Calculated properties

CrSn$_{15}$Te$_{16}$ (space group Im-3m) was studied in r2SCAN+rVV10, where its highest magnetic moment on any atom equals 3.94 μB, its magnetization equals 0.05 T, its abs((N_↑ − N_↓)/(N_↑ + N_↓)) at E$_{F}$ equals 95 % and its min(E$_{non}$-FM) − E$_{FM}$ equals 7 meV per magnetic atom.
ThTc$_{2}$Si$_{2}$ (space group I4/mmm) was studied in DFT-r2SCAN, where its incompressibility equals 157 GPa.
TaWB (space group Cm) was studied in DFT-r2SCAN, where its formation energy per atom equals -0.47 eV atom⁻¹.
Within DFT-HSE06, ScNbO$_{4}$ (space group C2/c) is found to have a calculated smallest direct gap of 5.14 eV, a calculated band gap with SOC of 4.99 eV, a D$_{calc}$ of 5.11 g/cm^3 and a formation energy with respect to competing phases of 41 meV atom⁻¹. Experiment gives ScNbO4 (P2/c) an optical gap of 4.8 eV (from a fit with excitons, not a Tauc plot, at room temperature, by diffuse reflectance, on a powder). Experiment gives ScNbO4 (monoclinic wolframite-type, P2/c) a band gap of 4.8 eV (powder, UV-vis diffuse reflectance).
Cu$_{2}$MgSiSe$_{3}$S (space group Cm) was studied in HSE06 with spin-orbit coupling where it matters, averaged at 300 K, over all directions, where its average hole effective mass (HSE06) equals 0.83 mₑ.
InAl$_{8}$ (space group I4/mmm) was studied in DFT-r2SCAN, where its average volume per atom equals 17.0 Å³ per atom.
A neutral Cr monovacancy in spinel HgCr$_{2}$O$_{4}$ (chromium-rich environment) was studied in DFT-r2SCAN, where its defect formation energy equals 5.64 eV.
Within DFT-r2SCAN, Ti$_{3}$W(PO$_{4}$)$_{6}$ (space group R3) is found to have an incompressibility of 64 GPa.
Na4CuTeO6(001) (space group P2/c, #13) was studied in DFT-r2SCAN, where its specific surface energy equals 0.76 J m-2.
the HfZr$_{4}$O (21-1) surface (space group C2/c) was studied in r2SCAN+rVV10, where its work function equals 3.41 eV.
Within the study of doping limits (r2SCAN, against HSE06's band edges), CaY$_{2}$Te$_{4}$ (space group P2/m) is found to have an E$_{CBM}$ − E$_{pin}$ for n-type doping of -0.467 eV and a lowest Fermi level attainable by p-type doping, referenced to the VBM of 0.35 eV.
Within DFT-r2SCAN, the orthorhombic BeSiN$_{2}$ (100) surface (space group Pna2$_{1}$) is found to have an ionization potential of 5.92 eV.
Within DFT-r2SCAN, CsCl-type MnZn is found to have a highest magnetic moment on any atom of 3.83 μB, a magnetization of 0.00 T, an abs((N_↑ − N_↓)/(N_↑ + N_↓)) at E$_{F}$ of 0.00 % and a min(E$_{non}$-FM) − E$_{FM}$ of -25 meV per magnetic atom. In the lab, Mn0.50Zn0.50 (alloy, β1, CsCl type, Pm-3m) shows an ordered moment of 3.4 μB (for Mn, canted, total Mn moment, neutron diffraction).
Within DFT-r2SCAN, Zr4BeN2 (space group Cmcm) is found to have a magnetic moment of 0.00 μ_B/atom.
Sc$_{2}$InS$_{4}$ (space group C2/m) was studied in DFT-r2SCAN, where its average volume per atom equals 22.7 Å³ per atom.
Within r2SCAN+rVV10, Rh$_{4}$SnSb$_{3}$ (space group Pm) is found to have a D$_{calc}$ of 10.16 g/cm^3, a formation energy with respect to competing phases of -10 meV atom⁻¹, a cohesive energy E$_{c}$ of 4.96 eV atom⁻¹ and a density of states at the Fermi energy of 0.39 per eV per atom.
Cd$_{2}$ZnS$_{3}$ (space group Imm2) was studied in r2SCAN+rVV10, where its shear modulus G equals 21 GPa and its Young modulus equals 57 GPa.
the AgTe$_{2}$ (010) surface (space group C2/m) was studied in r2SCAN+rVV10 (remark: perhaps lowered by a distortion), where its specific surface energy equals 0.34 J m-2.
Within r2SCAN+rVV10, the SrGa$_{2}$O(BO$_{3}$)$_{2}$ (01-18) surface (space group R-3c) is found to have a specific surface energy of 0.80 J m-2.
Gd$_{3}$NCl$_{6}$ (space group P-1) was studied in r2SCAN+U ΔSCF, scaled to measurement, where its lowest Ce³⁺ 4f–5d absorption energy equals 3.03 eV.
ordered Mg$_{0.6}$Hg$_{0.4}$Se (space group I-4m2) was studied in G₀W₀@r2SCAN (with r2SCAN's spin-orbit coupling added), where its calculated lowest direct energy gap at the G0W0 level including spin–orbit interaction equals 1.64 eV and its calculated energy of the minimum direct gap above E$_{g}$ in G₀W₀ with SO coupling equals 0.00 eV.
Within DFT-HSE06, Mg$_{2}$ScCr$_{3}$S$_{8}$ (space group R-3m) is found to have a calculated smallest direct gap of 2.63 eV.
Within RPA, on RPBE's structures, the C54 TiSi$_{2}$ (111) surface (space group Fddd) (sites: 1) is found to have a RPA adsorption energy of H of -0.17 eV, an E$_{ads}$^RPA(OH) of -0.66 eV and an atomic hydrogen adsorption energy minus OH adsorption energy within the random-phase approximation (RPA) of 0.49 eV.
Within the study of doping limits (r2SCAN, against HSE06's band edges), CuAl$_{2}$AsSe$_{2}$ (space group I-4m2) is found to have an E$_{CBM}$ − E$_{pin}$ for n-type doping of 0.76 eV and a lowest Fermi level attainable by p-type doping, referenced to the VBM of 0.13 eV.